Compound	Symmetry	Case	Theory	Remark	Result	experiment
V2MnRu2Ir	No. 139	-	PBEsol+SOC	not the ground state	magnetic moment per atom 0.81 μB/atom	-
Ti6O	P-31m	+1.2% uniaxial strain along [0001]	PET-OMat-S (machine-learned potential)	-	lowest ω_opt(Γ) (< 0 if imaginary) 147.5 1/cm	-
ordered Zr2.5Ti0.5Sn	No. 139	shear strain of +4.5% between the [001] and [110] directions	HSE12s	-	density of states N(E) averaged over approximately E_F ± 0.2 eV 0.851 states/eV per atom; strain energy per atom 11.77 meV atom⁻¹; σ_shear 3.886 GPa	-
CaMg5As4	No. 164	(10-10) in-plane biaxial strain of -4.5%	r2SCAN	-	lowest ω_opt(Γ) (< 0 if imaginary) 72.34 1/cm	-
LaBiO4	No. 15	-	HSE06	-	D_calc 7.749 g/cm^3; average nearest-neighbor distance ⟨d_NN⟩ 2.097 Å; cell parameter a 7.420 Å; length of lattice vector b 11.59 Å; cell length c 5.305 Å; β (conventional cell) 129.3 deg	-
orthorhombic YInO3	-	(001) in-plane biaxial strain of -1.5%	CHGNet 0.3.0+D3(BJ) (machine-learned potential)	-	lowest ω_opt(Γ) (< 0 if imaginary) 65.78 1/cm	-
ZnP2	No. 194	-	BEEF-vdW	-	volume 16.6 Å^3/atom	ZnP2 (P41212): volume = 19.99 Å³/atom (diffraction)
TiGaAl	No. 187	using the ScGaAl cell parameters	HSE06	-	computed electronic band gap 0.00 eV	-
B4PAs2Sb	R3m	+0.5% biaxial strain in the (11-20) plane	SevenNet-l3i5 (machine-learned potential)	-	volume 14.4 Å^3/atom	-
Zr2MoAu	No. 123	-	OFR2	-	density of states N(E) averaged over approximately E_F ± 0.2 eV 0.785 states/eV per atom; Fermi velocity averaged over the Fermi surface 3.967 10⁵ m/s	-
Sc2MoAl2Ga	No. 12	-	HSE06	-	polycrystalline longitudinal sound velocity 6.703 km/s; transverse sound velocity v_t of the polycrystalline aggregate 3.946 km/s; elastic Debye temperature θ_D 498.5 K	-
SrZnNiSi2N	No. 22	-	r2SCAN	-	computed electronic band gap 0.00 eV	-
MgNb2Ni3	No. 123	(001) in-plane biaxial strain of +1.6%	HSE06	-	lowest ω_opt(Γ) (< 0 if imaginary) 92.86 1/cm	-
Ga2B5As2Sb5	R3m	-	PBEsol	-	E_f 0.35 eV per atom	-
AgZn2I5	P1	-	r2SCAN	-	computed electronic band gap 2.86 eV	-
ordered NaAlS1.5Se0.5	No. 5	-	MACE-MPA-0+D3(BJ) (machine-learned potential)	-	lowest ω_opt(Γ) (< 0 if imaginary) 81.42 1/cm	-
RbYIn2F6	No. 146	-	PBEsol	-	lowest ω_opt(Γ) (< 0 if imaginary) 39.96 1/cm; ε_∞ (isotropic average) 2.854; long-wavelength refractive index n_∞ averaged over polarisation directions 1.690; optical anisotropy Δn (n_e − n_o) 0.011	-
27R-SiC	R3m	+3% uniaxial strain along [1-100]	MEAM (force field)	-	lowest ω_opt(Γ) (< 0 if imaginary) 74.58 1/cm	-
Pt5Au	No. 123	(001) in-plane biaxial strain of -1.2%	HSE06	-	volume 15.5 Å^3/atom	-
ordered Sr0.5Ca0.5RuSi0.25Ge0.75	No. 107	(001) in-plane biaxial strain of +0.8%	r2SCAN+SOC	-	density of states N(E) averaged over approximately E_F ± 0.4 eV 0.381 states/eV per atom; strain energy per atom 1.565 meV atom⁻¹; mean biaxial stress (tension positive) 1.307 GPa	-
Sr2Mg5Ga3	No. 38	-	HSE12s	doubtful: the cell and its end members may not have kept one structure	alloy formation enthalpy from the I4/mmm parent compounds SrGa4 and SrMg4 -92.51 meV atom⁻¹	-
V2In3	No. 12	-	r2SCAN+SOC	-	E_f 0.11 eV per atom	-
Cs2RbMg3H9	No. 166	-	r2SCAN	-	E_f -0.33 eV per atom	-
CuSiO3	Pmma	+1% biaxial strain in the (001) plane	HSE06+D3(BJ)	not the ground state; without LO-TO splitting	highest phonon wavenumber at q = 0 (without LO–TO splitting) 1121 1/cm	-